First-principles data

A (100) thin film of Fe2Ni3 (approx. thickness: 7 Å, orientation: {211} (parent cubic basis)) was studied in DFT (PBEsol), where its density of states within about 0.2 eV of the Fermi level equals 1.135 states/eV per atom, its spin polarisation near the Fermi level equals -70.71 % and its largest spin moment on one atom equals 2.835 μB.
Within DFT (PBE), zinc on the lithium site in hexagonal LiPt2Sn (space group P6_3/mmc) (1/8 substitution) is found to have a density of states within about 0.4 eV of the Fermi level of 0.445 states/eV per atom.
Within vdW-DF-cx, a (100)-oriented orthorhombic Ag2Cd surface (space group Immm) (9.1-Å-thick slab) is found to have a calculated band gap of 0.00 eV.
hexagonal MgZnO2 (space group P-6m2) was studied in DFT (PBE), where its volume equals 11.6 Å³/atom.
orthorhombic Mg2Zn2SeTe3 (space group Pmm2) was studied in PET-OMAD-S+D3(BJ) (machine-learned potential), where its bulk modulus equals 48 GPa.
Within DFT (PBE), CoMg4O5 (space group Immm) is found to have a density of 4.101 g/cm³, a mean distance to the nearest neighbour of 2.110 Å, a lattice constant a of 2.991 Å, a lattice constant b of 4.249 Å, a lattice constant c of 15.05 Å and a mean distance from Mg to its 6 nearest neighbours of 2.118 Å.
Within DFT (PBE), orthorhombic Nb2W4Ta (space group Fmm2) is found to have a lattice constant a of 3.222 Å, a lattice constant b of 4.581 Å, a lattice constant c of 32.03 Å, a density of 15.48 g/cm³, a mean distance to the nearest neighbour of 2.757 Å and a mean distance from Ta to its 14 nearest neighbours of 3.015 Å.
InAlNSb (space group R3m) was studied in DFT (PBEsol), where its density of states within about 0.2 eV of the Fermi level equals 0.251 states/eV per atom.
cubic CuNiRh4S8 (space group F-43m) was studied in DFT (PBE), where its density equals 5.582 g/cm³, its mean distance to the nearest neighbour equals 2.282 Å, its lattice constant a equals 9.797 Å, its mean distance from Cu to its 4 nearest neighbours equals 2.275 Å and its mean distance from Ni to its 4 nearest neighbours equals 2.221 Å.
Within SevenNet-0 (machine-learned potential), neutral carbon at an interstitial site in rhombohedral MoIr (space group R-3m) (in the iridium-rich limit, using a cell of 32 atoms) is found to have a defect formation energy of 0.79 eV.
Carbon on the nitrogen site (site 2 of 4) in trigonal In3GaN4 (space group P3m1) (1/16 substitution) was studied in MACE-MPA-0 (machine-learned potential), where its substitution energy equals 1.83 eV.
The (001) face of altaite (lead telluride) (6.4-Å-thick slab) was studied in DFT (PBEsol) (remark: doubtful: the k-points may have missed a band edge, or a crossing of bands), where its electron affinity equals 3.31 eV. In experiments on PbTe (Fm-3m), the electron affinity is 4.6 eV (photoemission).
a (010)-oriented orthorhombic CoNiGeSi surface (space group Pmc2_1) (11.6-Å-thick slab) was studied in DFT (PBE), where its work function equals 4.24 eV.
orthorhombic MgZn3S2Se2 (space group Fmm2) was studied in PET-OMat-S+D3(BJ) (machine-learned potential), where its volume equals 21.7 Å³/atom.
A neutral Ga-on-Al antisite in InGaAlP3 (space group P3m1) (24-atom cell) was studied in DFT (PBE), where its mean outward shift of the defect site's first shell of neighbours equals 0.009 Å and its largest shift of a host atom equals 0.013 Å.
monoclinic In4Al3GaS4Se4 (space group Pm) was studied in r2SCAN+D4 (remark: doubtful: it includes the strain energy of another functional's geometry), where its energy of formation equals -0.76 eV/atom.